Compound & Symmetry & Method & Result & expt. \\
\hline
Be2CaN2 & I4/mcm, No. 140 & PBEsol & density 2.765 g/cm3; nearest-neighbor distance averaged over all atoms 1.813 Å; lattice constant a 5.540 Å; c-axis lattice parameter 6.741 Å; average Ca-site bond length (16 nearest neighbors) 2.710 Å & a = 5.561, c = 6.88 Å (diffraction) \\
ZnO & - & PET-OMat-S (machine-learned potential) & lattice thermal conductivity (κxx + κyy + κzz)/3 at 300 K 47.31 W m⁻¹ K⁻¹; in-plane (⊥ c) lattice thermal conductivity at 300 K 43.79 W m⁻¹ K⁻¹; c-axis lattice thermal conductivity at 300 K 54.34 W m⁻¹ K⁻¹; directionally averaged lattice thermal conductivity at 300 K without isotope scattering 51.87 W m⁻¹ K⁻¹ & thermal conductivity 0.6 W/(cm K), thermal conductivity 60 W/(m K) (wurtzite, in the basal plane), thermal conductivity 54 W/(m K) (single crystal, along c, 300 K) \\